formula, space group, case, functional, atomic volume [Å^3/atom], measured
BaNb₃O₉Sr₂, No. 123, -, PBEsol, 13.2, -
Li3N, P6/mmm, -1% biaxial strain in the (0001) plane, MACE-MPA-0 (machine-learned potential), 10.7, unstrained Li3N (P6/mmm): volume = 11.36 Å³/atom (diffraction)